{"formula": "tetragonal Ca₃NiReSe₇", "sg": "I4mm, no. 107", "xc": "PET-OMat-S (machine-learned potential)", "remark": "without LO-TO splitting", "ω_max(Γ) [1/cm]": 236}
{"formula": "tetragonal NbRuAl₂", "sg": "I-4m2, no. 119", "xc": "GGA-PBE", "remark": "doubtful: it includes the strain energy of another functional's geometry", "ΔHf [eV/atom]": -0.35}
{"formula": "MgZnO2", "sg": "R-3m", "case": "-1.5% biaxial strain in the (0001) plane", "xc": "DFT-LDA", "theoretical lowest direct bandgap [eV]": 3.036, "measured": "MgZnO2 (alloy, P63mc): band gap = 4.5 eV (film)"}
{"formula": "hexagonal WReS₂Se₂", "sg": "P-6m2, no. 187", "xc": "PBE+D3(BJ)", "density [g/cm3]": 9.018, "average distance from each atom to its closest neighbor [Å]": 2.473, "a-axis lattice constant [Å]": 3.156, "unit cell dimension c [Å]": 12.64, "Re-site bond length averaged over the 6 nearest neighbours [Å]": 2.536}
{"formula": "trigonal In₂HfMnSi₂", "sg": "P-3m1, no. 164", "xc": "GGA-PBE", "magnetic moment [μB per atom]": 0.50}
{"formula": "Ga3Al3P2As4", "sg": "P3m1", "case": "+1.12% shear strain between [1-100] and [0001]", "xc": "optB88-vdW", "conduction-band effective mass [m₀]": 0.10}
{"formula": "alpha-NiS", "sg": "P6₃/mmc, no. 194", "case": "uniaxial strain ∥ [1-100]: -1.5%", "xc": "GGA-PBE", "a-axis lattice constant [Å]": 3.420, "unit cell dimension c [Å]": 5.203, "density [g/cm3]": 5.647, "average distance from each atom to its closest neighbor [Å]": 2.354, "shortest Ni–neighbor distance in the first coordination shell [Å]": 2.354, "longest Ni–X distance (X = first-shell neighbor) [Å]": 2.602, "measured": "unstrained NiS (NiAs type, P63/mmc): density = 5.5 g/cm³; unstrained NiS (α, NiAs type, P63/mmc): a = 3.439, c = 5.351 Å (298 K)"}
{"formula": "rhombohedral Sn₃Ge₄Si₃", "sg": "R3m, no. 160", "case": "+5.4% shear, axes [1-100] and [0001]", "xc": "GFN1-xTB (tight binding)", "total energy per atom referenced to zero strain [meV atom⁻¹]": 5.010, "shear component of the stress tensor [GPa]": 1.133}
{"formula": "monoclinic Cd₄SeTe₃", "sg": "Pm, no. 6", "xc": "HSE", "remark": "doubtful: it includes the strain energy of another functional's geometry", "total energy minus that of the Cm configuration in which 42% of pairs are unlike [meV atom⁻¹]": -1.784}
{"formula": "PdTe2", "sg": "P-3m1", "xc": "r²SCAN", "a-axis lattice constant [Å]": 4.066, "unit cell dimension c [Å]": 5.252, "density [g/cm3]": 7.987, "average distance from each atom to its closest neighbor [Å]": 2.720, "shortest Pd–neighbor distance in the first coordination shell [Å]": 2.720, "longest Pd–X distance (X = first-shell neighbor) [Å]": 2.720, "measured": "a = 4.028 Å (Cd(OH)2 (C6) type), density = 8.3 g/cm³ (Cd(OH)2 (C6) type, single crystal, X-ray density)"}
{"formula": "hexagonal NaBiS₂", "sg": "P-6m2, no. 187", "xc": "GGA-PBEsol", "remark": "doubtful", "average distance from each atom to its closest neighbor [Å]": 2.638}
{"formula": "rhombohedral TaMo", "sg": "R-3m, no. 166", "case": "(0001) plane strained biaxially by +4.5%", "xc": "PET-OMAD-S (machine-learned potential)", "atomic volume [Å3/atom]": 17.1}
{"formula": "cubic Ru₂FeBi", "sg": "Fm-3m, no. 225", "xc": "BLYP", "atomic volume [Å3/atom]": 17.1}
{"formula": "Sn₃S₄Se₂", "case": "two-dimensional structure, isotropic in-plane strain of +1%", "xc": "GGA-PBEsol", "theoretical energy band gap [eV]": 1.04}
{"formula": "tetragonal Rb₃NbO₈", "sg": "I-42m, no. 121", "xc": "r²SCAN", "remark": "without LO-TO splitting", "ω_max(Γ) [1/cm]": 911, "measured": "highest zone-centre phonon = 838 cm⁻¹ (powder, Raman)"}
{"formula": "rhombohedral ScCuH₂F₂", "sg": "R3m, no. 160", "xc": "rev-vdW-DF2", "remark": "doubtful: the gap is so narrow that the bands may be crossed or inverted", "theoretical lowest direct bandgap [eV]": 0.480}
{"formula": "monoclinic PtPdF₈", "sg": "C2, no. 5", "case": "uniaxial strain ∥ [100]: +0.5%", "xc": "GGA-PBE", "remark": "doubtful", "direction-averaged hole mass mh (harmonic mean) [m₀]": 3.374}
{"formula": "Ga7PAs6", "sg": "R3m", "xc": "GGA-PBE", "ΔHf [eV/atom]": -0.36}
{"formula": "trigonal GeSi₇C₇Sn", "sg": "P3m1, no. 156", "case": "+1% [0001] uniaxial strain, lateral dimensions fixed", "xc": "GGA-PBEsol", "average DOS within approximately ±0.4 eV of the Fermi level [states/eV per atom]": 0.145, "total energy per atom referenced to zero strain [meV atom⁻¹]": 1.561, "longitudinal stress in uniaxial tension (+) or compression (−) [GPa]": 4.200}
{"formula": "rhombohedral AuAlBr₄", "sg": "R-3m, no. 166", "xc": "PBE+D3", "average DOS within approximately ±0.2 eV of the Fermi level [states/eV per atom]": 1.004}
{"formula": "orthorhombic TaNb₃As₂P₂", "sg": "Pmm2, no. 25", "xc": "HSE", "theoretical energy band gap [eV]": 0.00}
{"formula": "WC-type NbN", "sg": "P-6m2, no. 187", "case": "biaxially strained by -2.4% in the (10-10) plane, cell otherwise fixed", "xc": "GGA-PBE", "remark": "without LO-TO splitting", "ω_max(Γ) [1/cm]": 589}
{"formula": "hexagonal Ni₂Sn", "sg": "P6₃/mmc, no. 194", "xc": "DFT-LDA", "average DOS within approximately ±0.2 eV of the Fermi level [states/eV per atom]": 0.595}
{"formula": "ZrS₂", "case": "two-dimensional structure, using the TaS₂ cell parameters", "xc": "GGA-PBE", "remark": "doubtful", "WF [eV]": 5.71}
{"formula": "Ga2NP", "sg": "R3m", "xc": "optB88-vdW", "average DOS within approximately ±0.2 eV of the Fermi level [states/eV per atom]": 0.080}
{"formula": "monoclinic Cd₅Zn₃S₄Se₄", "sg": "Cm, no. 8", "xc": "GGA-PBEsol", "direction-averaged hole mass mh (harmonic mean) [m₀]": 0.238}
{"formula": "WGeSi", "sg": "Amm2", "case": "+1% uniaxial strain along [010]", "xc": "GGA-PBE", "total energy per atom referenced to zero strain [meV atom⁻¹]": 1.659, "longitudinal stress in uniaxial tension (+) or compression (−) [GPa]": 3.753}
{"formula": "rhombohedral Zn₂SnGeO₆", "sg": "R3, no. 146", "case": "(0001) plane strained biaxially by +1.5%", "xc": "r²SCAN", "strain component in the direction normal to (0001) [%]": -1.154}
{"formula": "orthorhombic Li₄BaMgSi₂", "sg": "Pmm2, no. 25", "xc": "DFT-LDA", "ΔHf [eV/atom]": -0.25}
{"formula": "monoclinic Al₂S₃", "sg": "Cc, no. 9", "case": "(001) plane strained biaxially by -1.5%", "xc": "GGA-PBEsol", "a-axis lattice constant [Å]": 10.99, "unit cell dimension b [Å]": 6.310, "unit cell dimension c [Å]": 6.978, "density [g/cm3]": 2.406, "average distance from each atom to its closest neighbor [Å]": 2.221, "shortest S–neighbor distance in the first coordination shell [Å]": 2.177, "measured": "unstrained Al2S3 (wurtzite, P63mc): density = 2.55 g/cm³"}
{"formula": "rhombohedral Zn₅STe₄", "sg": "R3m, no. 160", "xc": "r²SCAN", "atomic volume [Å3/atom]": 26.7}
{"formula": "SnGeSc4Te8", "sg": "C222", "case": "+3% biaxial strain in the (001) plane", "xc": "PET-OMAD-S (machine-learned potential)", "total energy per atom referenced to zero strain [meV atom⁻¹]": 13.27, "direction-averaged in-plane stress σip (positive for tension) [GPa]": 2.295}